First-principles data

| Compound | Space group | System | measured | Functional | Remark | Theoretical smallest direct band-gap energy E_g,dir [eV] |
|---|---|---|---|---|---|---|
| demicheleite-(Br) (BiSBr) | Pnma | on the r2SCAN+rVV10 structure | BiSBr (Pnma): smallest direct gap = 2.03 eV (film, photothermal deflection spectroscopy) | PBE0 | - | 3.48 |
| Ca3Cr2Si3O12 | Ia-3d | - | - | PBE+U | - | 3.29 |
| gamma-silicon nitride | No. 227 | single point on the r2SCAN geometry | band gap = 5.05 eV (γ, spinel, direct) | HISS | - | 5.58 |
| tetragonal Ba2TbNbO6 | No. 87 | - | - | DFT (LDA) | 4f levels left out | 3.22 |